DFT results

KLuTe2 (space group P63/mmc)
functional: CAM-B3LYP+SOC
calculated Eg (direct): 5.366 eV
Voigt–Reuss–Hill shear modulus: 18.81 GPa
E_Hill: 46.80 GPa
elastic constant C11: 61.82 GPa
elastic constant C12: 18.33 GPa
elastic constant C13: 15.39 GPa

Sr2BiSbO6 (space group R-3), under an applied pressure of 4 GPa
functional: r2SCAN
calculated Eg (direct): 3.470 eV

zinc(II) oxide (space group P3m1)
functional: HSE06
calculated Eg (direct): 2.417 eV
median photon energy hν for optical transitions: 10.13 eV
expt.: ZnO (wurtzite, P63mc): band gap 3.2 eV

C2Cl4N3As (space group Cmcm), in the C2Cl4N3P lattice
functional: HSE06+D3(BJ)
calculated Eg (direct): 4.197 eV

LaLuAl2O6 (space group P4/mmm)
functional: OFR2
calculated Eg (direct): 3.513 eV

HfTiPtS6 (space group Cm), in the HfZrPtS6 lattice
functional: HSE06
calculated Eg (direct): 1.549 eV

C16H15 (space group P-1), under an applied pressure of 0.5 GPa
functional: HSE06+D3(BJ)
remark: doubtful: the cell isn't fully relaxed
calculated Eg (direct): 1.575 eV

TeSe3O (space group P1), +4.5% uniaxial strain along [010], other dimensions held
functional: HSE06
calculated Eg (direct): 1.941 eV

Sn2PtS3Se3 (space group P3m1), [1-100] axis strained by +1%, remaining dimensions unchanged
functional: HSE06+D3
calculated Eg (direct): 1.950 eV
energy relative to the unstrained structure: 0.953 meV per atom
uniaxial normal stress (compression negative): 1.378 GPa

Ca4Zr3O10 (space group I4/mmm), at 6 GPa
functional: LDA
calculated Eg (direct): 3.329 eV

C10H2Cl2O2S2 (space group P21/c)
functional: vdW-DF-cx
calculated Eg (direct): 0.801 eV

CH4N2Se (space group Pmc21), +3.6% shear deformation between [100] and [001]
functional: HSE06+D3
calculated Eg (direct): 4.042 eV
hole effective mass mh* harmonically averaged over directions: 1.130 m_e
energy relative to the unstrained structure: 0.004 meV per atom
shear stress: 0.017 GPa

C5H8NO3PS (space group P21/c)
functional: TASK
calculated Eg (direct): 3.047 eV

C6HBr2N3O6 (space group C2), under an applied pressure of 3 GPa
functional: DD-RSH-CAM
calculated Eg (direct): 4.465 eV

moganite (silicon dioxide), [100] axis strained by +3%, remaining dimensions unchanged
functional: DD-r²SCANH
calculated Eg (direct): 10.46 eV
expt.: unstrained SiO2 (P42/mnm): optical gap 8.75 eV (single crystal, 290 K, optical absorption threshold)

Sn2Ge5Se3Te4 (space group Cm), ε_biax = +2% in the (100) plane
functional: GW (G0W0 from r²SCAN)
calculated Eg (direct): 0.217 eV

TiCoBi (space group F-43m)
functional: PBE0
calculated Eg (direct): 3.079 eV

C8H6S2 (space group P21/c), -0.75% [001] uniaxial strain
functional: PBEsol+D3(BJ)
calculated Eg (direct): 2.724 eV

scheelite lutetium orthovanadate
functional: HSE06
calculated Eg (direct): 4.300 eV
hole effective mass mh* harmonically averaged over directions: 2.236 m_e
expt.: LuVO4 (I41/amd): band gap 3.8 eV (single crystal)

In7AsSb6 (space group I-4m2)
functional: HSE06
calculated Eg (direct): 0.231 eV

Zn2CdSe3 (space group Cmc21)
functional: HSE06@PBE
calculated Eg (direct): 1.964 eV

ordered SrPb2O2Br0.5Cl1.5 (space group P1), (001) plane strained biaxially by -3%, remaining dimensions unchanged
functional: HSE06
calculated Eg (direct): 3.296 eV

C4Br4S3 (space group P-1), ε_biax = +1.5% in the (010) plane
functional: DSH
calculated Eg (direct): 4.178 eV

cubic potassium hexabromotellurate (space group Fm-3m), -1% [001] uniaxial strain
functional: evGW@r²SCAN
calculated Eg (direct): 4.102 eV

ordered In0.5Al0.5As (space group P3m1), ε_biax = -2% in the (11-20) plane
functional: evGW0@r²SCAN
calculated Eg (direct): 1.710 eV

CuAgAs2N4 (space group I-4), in the CuAgP2N4 lattice
functional: HSE06
calculated Eg (direct): 2.505 eV

As3N5 (space group C2/c), under an applied pressure of 20 GPa
functional: HSE06
calculated Eg (direct): 3.021 eV
hole effective mass mh* harmonically averaged over directions: 1.000 m_e

GeBi2Sb2Se7 (space group P-3m1)
functional: HSE06
calculated Eg (direct): 0.587 eV
hole effective mass mh* harmonically averaged over directions: 0.246 m_e

Ga4AlInN6 (space group Cmmm)
functional: GLLB-SC
calculated Eg (direct): 2.350 eV

C2H6N10O2 (space group P-1), ε_biax = -2% in the (001) plane
functional: r²SCAN+D3(BJ)
calculated Eg (direct): 3.550 eV

Sr2SI2 (space group P-3m1)
functional: DD-r²SCANH
calculated Eg (direct): 5.344 eV
median photon energy hν for optical transitions: 9.005 eV

GeGaSbSe (space group P3m1)
functional: HSE06+D3(BJ)
calculated Eg (direct): 0.474 eV